Calculated properties

At the GGA-PBEsol level, Ta2SnO6 (C2/c) (at 10 GPa) shows a hole effective mass (harmonic mean over directions) of 1.044 mₑ.
At the HSE06+D3(BJ) level, C<sub>6</sub>H<sub>10</sub>INO<sub>2</sub> (P-1, triclinic) (external pressure of 2 GPa) shows an atomic volume of 9 Å^3/atom. In the lab, C6H10INO2 (P-1) at ambient pressure shows a volume of 10.57 Å³/atom (293 K, diffraction).
According to LAK, Ag2CdSiS4 (Pmn21) (remark: doubtful: it includes the strain energy of another functional's geometry) has a heat of formation of -0.7 eV atom⁻¹.
According to OFR2, IrSbTe (Pmn2<sub>1</sub>, orthorhombic) has a 589 nm reflectivity of 49.43 %, a refractive index at a wavelength of 589 nm of 5.007, an Im(ñ) at 589 nm of 1.877, a refractive index at a wavelength of 193 nm of 1.493 and an Im(ñ) at 193 nm of 2.400.